{"compound": "In3AlP3Sb", "space_group": "#160", "method": "hybrid DFT (HSE06)", "computed band gap E_g [eV]": 1.0}
{"compound": "MgCd2Zn3Te6", "space_group": "#156", "method": "DFT-PBEsol", "mean atomic volume [Å3/atom]": 31}
{"compound": "Ca4BiTe2Br", "space_group": "#139", "method": "DFT-PBEsol", "remark": "doubtful", "effective mass of electrons [m0]": 0.35}
{"compound": "Eu2NiPdZn2Al4", "space_group": "#38", "method": "DFT-PBEsol", "mean atomic volume [Å3/atom]": 18}
{"compound": "rhombohedral moly disulfide", "system": "-2.4% (0001) biaxial strain, out-of-plane dimension fixed", "method": "rev-vdW-DF2", "average nearest-neighbor distance [Å]": 2.395, "shortest S–neighbor distance in the first coordination shell [Å]": 2.395, "longest S bond length in the first coordination shell [Å]": 2.396}
{"compound": "SrIr2In2", "space_group": "#139", "method": "hybrid DFT (HSE06)", "density of states within about 0.2 eV of the Fermi energy [states/eV per atom]": 0.354, "isotropic shear modulus μ (Hill approximation) [GPa]": 37.46, "E_VRH [GPa]": 100.7, "c11 [GPa]": 160.5, "c12 [GPa]": 55.74, "c13 [GPa]": 92.07}
{"compound": "Pb5Se4Te", "space_group": "#166", "system": "8 GPa", "method": "DFT-PBEsol", "remark": "without LO-TO splitting", "highest phonon wavenumber at q = 0 (without LO–TO splitting) [cm-1]": 170}
{"compound": "Ga3AlNAs3", "space_group": "#6", "method": "DFT (r2SCAN)", "mean As–neighbor distance (4 nearest neighbors) [Å]": 2.423}
{"compound": "BaGaAlTe4", "space_group": "#125", "method": "MS1", "mean atomic volume [Å3/atom]": 36}
{"compound": "cubic trihafnium tetranitride", "system": "+1.5% [110] uniaxial strain", "method": "PET-MAD-S 1.6 (machine-learned potential)", "mean atomic volume [Å3/atom]": 11, "experiment": "unstrained Hf3N4 (I-43d): volume 10.75 Å³/atom (diffraction)"}
{"compound": "HfZrSi2As2", "space_group": "P4mm", "system": "on the lattice of HfZrGe2As2", "method": "LAK", "computed band gap E_g [eV]": 0.0}
{"compound": "Ga2Al2PN3", "space_group": "R3m", "method": "DFT-PBEsol", "density of states within about 0.2 eV of the Fermi energy [states/eV per atom]": 0.109}
{"compound": "Ti3AgGa2", "space_group": "#123", "method": "r2SCAN+D3(BJ)", "formation energy from the elements [eV atom⁻¹]": -0.4}
{"compound": "BaPbCl4", "space_group": "P4/mmm", "method": "DFT-PBEsol", "computed band gap E_g [eV]": 3.1}
{"compound": "MoVS4", "space_group": "#10", "method": "rVV10", "remark": "without LO-TO splitting", "highest phonon wavenumber at q = 0 (without LO–TO splitting) [cm-1]": 408}
{"compound": "Mo3Mn", "space_group": "#65", "method": "PET-OMat-S (machine-learned potential)", "remark": "without LO-TO splitting", "highest phonon wavenumber at q = 0 (without LO–TO splitting) [cm-1]": 272}